Computed values

formula, space group, experiment, theory, result
CaYRu2Si2, P4mm, -, PBEsol+DMFT, largest screened d-shell local moment in the paramagnetic phase 0.036 Bohr magnetons; largest equal-time local magnetic moment of any d shell 1.407 Bohr magnetons; mass enhancement m*/m 1.047
PtNiSi, P4/nmm, "PtNiSi (P-62m): resistivity = 273 μΩ cm (polycrystal, 300 K, four-probe)", DFT (r2SCAN), phonon contribution to the basal-plane electrical resistivity at 300 K 9.364 μΩ-cm; c-axis electron-phonon resistivity at 300 K 11.80 μΩ-cm; EPC constant λ 0.115; electron mean free path at 300 K 29.86 nm